TiGe (P-6m2); r²SCAN; net moment: 0.5 μB/atom
Cd6SeTe3S2 (C2); GGA-PBEsol; volume: 24 Å³/atom
MgCa2Te3 (P-3m1); PET-OMAD-S (machine-learned potential) (remark: without LO-TO splitting); top optical phonon: 250 cm-1
potassium telluride (Fm-3m); r²SCAN; calculated smallest direct gap: 2.639 eV
GaIn2P3 (P3m1), ε_biax = -0.75% in the (0001) plane; vdW-DF2; volume: 26 Å³/atom
tin dioxide (Pbca), ε_biax = +1.5% in the (001) plane; HSE; strain normal to the (001) plane: -1.431 %
hafnium silicate (I4_1/amd); mBEEF; energy of formation: -3.5 eV/atom; vs expt.: formation enthalpy = -2050 kJ/mol, or -3.542 eV/atom (powder, 298 K, drop solution calorimetry)
AlHg2AgSe3S (Cm); MS0; hole mass (harmonic mean over directions): 0.245 m_e
rock salt zirconium nitride, +3% uniaxial strain parallel to [111]; DFT-LDA; volume: 12 Å³/atom; vs expt.: unstrained ZrN (Fm-3m): volume = 11.99 Å³/atom (diffraction)
Rb4HIBr2 (P2/m); GGA-PBEsol; bulk modulus: 12 GPa
CdYCsCl6 (P312); PBE0-1/3 (remark: without LO-TO splitting); top optical phonon: 261 cm-1
AlGaIrCa (R3m); optB88-vdW; volume: 21 Å³/atom
Ir3Ru3W2 (P-6m2); PET-OMat-S (machine-learned potential); bulk modulus: 313 GPa
Pd3Au (Cmmm); r²SCAN; density of states within about 0.2 eV of the Fermi level: 1.375 states/eV per atom; Drude plasma energy (mean over directions): 6.184 eV; resistivity times mean free path, ρλ (mean over directions): 6.204 10⁻¹⁶ Ω m²
Cd2Mg2CsAs3 (Pmmm); r²SCAN; calculated smallest direct gap: 1.063 eV
NbTaCu2O6 (C2/m); r²SCAN+D3(BJ); energy of formation: -2.2 eV/atom